Calculated properties

compound & symmetry & system & theory & remark & result & experiment \\
\hline
PtYbGe(010) slab & Pnma, No. 62 & 4.4 Å film & DFT-PBEsol & - & calculated band gap 0.0 eV & bulk PtYbGe (Pnma): band gap = 0 eV (a metal, no gap) \\
SnCu$_{4}$Sr$_{2}$Ge$_{3}$ & P$\bar{4}$m2, No. 115 & neutral copper vacancy (V$_\text{Cu}$) (site 2 of 3), 30-atom cell & DFT-HSE06 & - & density of states within about 0.4 eV of the Fermi level 0.374 states/eV per atom & - \\
MnV$_{2}$Ti$_{2}$ & I4/mmm, No. 139 & - & MACE-MPA-0 (machine-learned potential) & without LO-TO splitting & highest zone-center phonon 264 cm-1 & - \\
Ga$_{2}$MnSbO$_{8}$ & Cmmm, No. 65 & neutral gallium vacancy (V$_\text{Ga}$), 24-atom cell & DFT-r2SCAN & - & density of states within about 0.4 eV of the Fermi level 0.397 states/eV per atom; spin polarisation near the Fermi level 87.23 %; net spin moment of the cell 1 μB; largest spin moment on one atom 2.086 μB & - \\
Co2Hf3Si4 & C2/m & - & DFT-PBEsol & - & lowest optical phonon at the zone centre (negative if imaginary) 78.79 cm⁻¹ & - \\
Ge$_{3}$O$_{4}$(010) slab & Pbam, No. 55 & 20.9 Å film & DFT-HSE06 & - & calculated smallest direct gap 2.518 eV & - \\
In$_{2}$KF$_{7}$ & Cmmm, No. 65 & - & DFT-HSE06 & - & calculated band gap 6.1 eV & - \\
Ga$_{3}$Au$_{4}$MgCa$_{2}$ & P$\bar{4}$m2, No. 115 & neutral gold-on-gallium antisite (Au$_\text{Ga}$) (4-fold site), 30-atom cell & DFT-PBEsol & - & density of states within about 0.4 eV of the Fermi level 0.428 states/eV per atom & - \\
AlAu$_{5}$ & P$\bar{6}$2m, No. 189 & - & DFT-r2SCAN & - & density of states within about 0.4 eV of the Fermi level 0.284 states/eV per atom & - \\
beta-lutetium pyrosilicate & - & sulfur substitutional on oxygen (S$_\text{O}$) (site 3 of 3), 1 in 28 & r2SCAN+rVV10 & - & substitution energy 4.1 eV & - \\
h-ditungsten trinitride & - & arsenic substitutional on nitrogen (As$_\text{N}$) (3-fold site), 1 in 24 & DFT-r2SCAN & doubtful: it includes the strain energy of another functional's geometry & substitution energy -0.1 eV & - \\
RuPt2NiAl4 & I4/mmm & neutral Ru-on-Ni antisite, 32-atom cell, from the pure elements & MACE-MPA-0 (machine-learned potential) & - & formation energy -0.3 eV & - \\
CuPdHf(110) slab & I4mm, No. 107 & 7.1 Å film & DFT-r2SCAN & - & work function 4.3 eV & - \\
ScSb$_{5}$Se$_{6}$Te$_{3}$ & Cm, No. 8 & freestanding sheet, 1 layer & HSE06+D3 & - & cleavage energy 0.3 J/m2 & - \\
ScCuOS & P4/nmm & (101) surface, 13.2 Å film & HLE17 & doubtful: the cells may differ in a second way, such as a distortion that only some of them made, so their differences needn't come from the stated change & ionization potential 5.9 eV & - \\
La$_{5}$CaS$_{8}$ & I$\bar{4}$, No. 82 & neutral sulfur vacancy (V$_\text{S}$) (site 1 of 2), 28-atom cell, from the pure elements & PET-OMat-S (machine-learned potential) & - & formation energy 3.9 eV & - \\
ZrNiCuSi2 & I-4m2 & - & DFT (LDA) & doubtful: it includes the strain energy of another functional's geometry & formation energy -0.7 eV/atom & - \\
Ti3W5 & C2/m & - & DFT-PBEsol & - & density of states within about 0.4 eV of the Fermi level 0.965 states/eV per atom & - \\
Zn$_{2}$Fe(001) slab & Cmcm, No. 63 & 6.3 Å film & DFT-HSE06 & - & calculated band gap 0.0 eV & - \\
RbNaTlBi & R3m & - & DFT-r2SCAN & - & formation energy -0.4 eV/atom & - \\
NiIr$_{2}$Fe(100) slab & I$\bar{4}$m2, No. 119 & 5.5 Å film & SevenNet-l3i5 (machine-learned potential) & - & surface energy 2.5 J/m2 & - \\
WSSe & Pmma, No. 51 & - & HSE06+D3(BJ) & - & calculated band gap 1.4 eV & WSSe (P3m1): optical gap = 1.89 eV (film, 1 layer, 4 K, reflectance contrast and photoluminescence) \\
GaCuZr$_{4}$(101) slab & P4/mcc, No. 124 & 4.1 Å film & r2SCAN+rVV10 & - & work function 3.7 eV & - \\
Ru4Co7Ni & P3m1 & Pt substituting for Ru (site 4 of 4), 8.33% Pt & DFT-PBEsol & - & lattice constant a 2.583 Å; lattice constant c 24.03 Å; mean distance from the doped site to its 12 nearest neighbours 2.600 Å; change in volume per atom 0.552 % & - \\